First-principles data

formula; space group; case; functional; volume per atom [Å³ per atom]; measured
ZrNb2C2; Immm; -; MACE-MPA-0 (machine-learned potential); 14; -
Ag2CuAl; Imm2; -; DFT (PBEsol); 15; -
CuZn2AlS4; I-42m; -; PET-MAD-S 1.6 (machine-learned potential); 19; -
AlBP2; R3m; 2 GPa; PET-OMat-S+D3(BJ) (machine-learned potential); 15; -
LiTeO3F; C2/m; -; HSE06+D3(BJ); 14; -
YMgRh2Ge2; P-3m1; -; HSE06 hybrid DFT; 17; -
Ni8AgAu; P2/m; -; SevenNet-0 (machine-learned potential); 12; -
L12 MnPt3; Pm-3m; (110) in-plane biaxial strain of -1.6%; PET-OMat-S (machine-learned potential); 15; unstrained MnPt3 (Pm-3m): volume 14.80 Å³/atom (diffraction)
Y3N; R-3c; -; DFT (PBEsol); 23; -
ScRh3B2; P6/mmm; -; MS2; 13; -
Al4CO4; Cmc21; [001] axis strained uniaxially by +2.25%; DFT (PBEsol); 13; unstrained Al4CO4 (Cmc21): volume 12.46 Å³/atom (diffraction)
MgYSn2; P4/mmm; -; DFT-LDA; 23; -
Sn5S4Se; R-3m; -; N12; 24; -
Au2AlBSe4; I-4; -; AM05; 22; -
Mo2GeSi3; Cm; -; r2SCAN meta-GGA; 14; -
L12 Ni3Sn; -; -; r2SCAN meta-GGA; 13; volume 13.03 Å³/atom (diffraction)
Co3Si; P63/mmc; [0001] axis strained uniaxially by +2.4%; MS-B86bl; 10; -
TiRhPdCu; Pmmm; -; DFT (PBEsol); 13; -
MgZn3Se2Te2; P3m1; 2 GPa; r2SCAN meta-GGA; 26; -
Ca2Au2AsSb; P3m1; -; PBEsol+D3; 22; -
cubic antiperovskite Ba3SnO; -; -; r2SCAN meta-GGA; 33; volume 32.34 Å³/atom (diffraction)
CdPbS2; P4/mmm; -; vdW-DF-cx; 23; -
Mg2Y3Sc; P4/mmm; -; MACE-MPA-0 (machine-learned potential); 28; -
CaB2HfO6; R-3c; -; SevenNet-l3i5 (machine-learned potential); 12; -
Ta4NbVN6; P-6; -; DFT (PBEsol); 11; -
In2TeSe; Cm; [010] axis strained uniaxially by +2%; HSE06+D3; 31; -
Cs2MoOBr5; I4mm; -; mBEEF; 37; -
WMoPt2; P4/mmm; -; SOGGA; 15; -
Cu2ZnSiS2Te2; C2; -; r2SCAN meta-GGA; 22; -
HgCd4SeTe4; R3m; -; r2SCAN50; 33; -
Si2STe3; Cm; -; vdW-DF2; 37; -
Ag2SnS2Se; Cmc21; -; DFT (PBEsol); 25; -